Calculated properties

crystal, symmetry, system, method, remark, result, experimental value
Ba2NiAs2, "I4/mmm, #139", -, r2SCAN+rVV10, -, density of electronic states g(E) within roughly 0.2 eV on either side of the Fermi level 0.345 states/eV per atom; spin polarization near the Fermi level -64.85 %; largest on-site spin moment 1.049 μ_B, -
Na2AgBiS4, "P4/n, #85", "ordered, space group P-4, 33% unlike pairs", PBEsol, -, average volume per atom 22 A^3/atom, -
Ti4PbSn, "P-6m2, #187", lattice fixed to that of Ti4GaSn, r2SCAN, -, reflectivity at 589 nm 51.76 %; RI at 589 nm 3.486; optical extinction coefficient at a wavelength of 589 nm 2.963; RI at 193 nm 2.005; optical extinction coefficient at a wavelength of 193 nm 2.008, -
Al3P2As, "C2/c, #15", -, PBEsol, -, calculated band-gap energy 0.0 eV, -
Fe3As, "Pm-3n, #223", -, SOGGA, -, bulk elastic modulus 201 GPa, -
Y2Zn17, "R-3m, #166", +1.2% (0001) biaxial strain, r2SCAN, -, average volume per atom 16 A^3/atom, unstrained Y2Zn17 (R-3m): volume = 16.07 Å³/atom (diffraction)
As2Te5, "C2/m, #12", -1% (100) biaxial strain, rev-vdW-DF2, -, density of electronic states g(E) within roughly 0.2 eV on either side of the Fermi level 0.124 states/eV per atom; E(ε) − E(0) 1.466 meV/atom; mean in-plane normal stress in the tension-positive convention -0.751 GPa, -
CSe2, P42/mnm, started as P42/mnm, SevenNet-0 (machine-learned potential), doubtful: it includes the strain energy of another functional's geometry, formation energy 0.7 eV per atom, -
MnSn2, "I4/mcm, #140", -1.2% (110) biaxial strain, r2SCAN, -, magnetization M 1.1 μ_B/atom, -
CoCu3Al6, "P3m1, #156", -, PET-OMat-S (machine-learned potential), -, bulk elastic modulus 112 GPa, -
Cd5SnS5Se, "P3m1, #156", -, MACE-MPA-0 (machine-learned potential), -, lowest zone-center optical phonon frequency (negative if imaginary) 35.01 cm-1, -
NaSrHgBi, "F-43m, #216", -1.5% (001) biaxial strain, PBEsol, -, E(ε) − E(0) 2.839 meV/atom; mean in-plane normal stress in the tension-positive convention -0.974 GPa, -
Hf2Sn2S5Se3, P3m1, -, r2SCAN, doubtful: it includes the strain energy of another functional's geometry, formation energy -1.1 eV per atom, -
Hf2VRu, P4/mmm, -, rSCAN, not the ground state, formation energy -0.4 eV per atom, -
MnCo2Pb, "Fm-3m, #225", +1.5% axial strain along [001] at fixed cross-section, PBEsol, -, "density of electronic states g(E) within roughly 0.2 eV on either side of the Fermi level 0.427 states/eV per atom; mean carrier speed at the Fermi energy 4.743 10⁵ m/s; largest on-site spin moment 3.212 μ_B; E(ε) − E(0) 2.051 meV/atom; σ (uniaxial, tension positive) 3.153 GPa", -
ZrGa2-type TiAl2, -, +2.25% (100) biaxial strain, r2SCAN, -, unit cell dimension a 3.857 Å; b 12.35 Å; c-axis lattice parameter 4.080 Å; ρ 3.481 g/cc; mean nearest-neighbour (NN) spacing 2.738 Å; minimum first-shell coordination distance d_min of Al 2.713 Å, "TiAl2 (Cmmm): a = 3.959, b = 12.094 Å (diffraction, on the paper's own axes); unstrained TiAl2 (I41/amd): density = 3.512 g/cm³ (X-ray density)"
BeMg3S2Se2, R3m, "-2.25% biaxial strain in the (10-10) plane, other dimensions held", TASK, -, calculated band-gap energy 4.2 eV, -
YGe3, Cmcm, at 8 GPa, PBEsol, -, density of electronic states g(E) within roughly 0.2 eV on either side of the Fermi level 0.296 states/eV per atom, -
CeRhNiSnSb, "P4/nmm, #129", -, PET-OMat-S (machine-learned potential), -, c44 47.83 GPa; ν_H 0.338; polycrystalline P-wave velocity 4.108 km/s; v_t (polycrystal) 2.031 km/s; elastic Debye temperature θ_D 248.5 K, -
BiGa2AlN4, I-4, -, LDA, -, calculated band-gap energy 0.4 eV, -
Ca2MgO3, "Immm, #71", -, r2SCAN, -, elastic Debye temperature θ_D 718.8 K, -
VWAl, "P3m1, #156", -, r2SCAN, -, average volume per atom 15 A^3/atom, -
K2SrCd2Te4, "C2/m, #12", -, HSE06, -, average volume per atom 37 A^3/atom, -
MoOF4, "C2/c, #15", -, rVV10, -, modulus of rigidity (Hill average) 6.90 GPa; Young's modulus E in the Hill approximation 17.88 GPa; ν_H 0.296, -
Sc6GeTe3Se2, "C2/m, #12", -, r2SCAN, -, formation energy -1.5 eV per atom, -
Ba4Pt2AuZn, "P-6m2, #187", -, SevenNet-0 (machine-learned potential), without LO-TO splitting, highest phonon wavenumber at q = 0 (without LO–TO splitting) 127 cm-1, -
Fe2Co, "P-3m1, #164", +1.2% (0001) biaxial strain, TM, -, magnetization M 2.3 μ_B/atom, -
VPO5, "P4/nmm, #129", initialized in the P4/nmm phase, r2SCAN, -, bulk elastic modulus 69 GPa, -
TiPt2S2Se4, "P3m1, #156", pressurized to 1.5 GPa, r2SCAN+D3(BJ)-ATM, -, density of electronic states g(E) within roughly 0.2 eV on either side of the Fermi level 0.231 states/eV per atom, -
CoCu3, P4/nmm, -, PBEsol, -, bulk elastic modulus 180 GPa, -
YPt2Zn3, "P6/mmm, #191", -, PET-OMat-S (machine-learned potential), -, average volume per atom 17 A^3/atom, -
WCrSe6, "P4/nmm, #129", -, vdW-DF-C09, -, density of electronic states g(E) within roughly 0.4 eV on either side of the Fermi level 0.762 states/eV per atom; spin polarization near the Fermi level 39.51 %; largest on-site spin moment 1.198 μ_B, -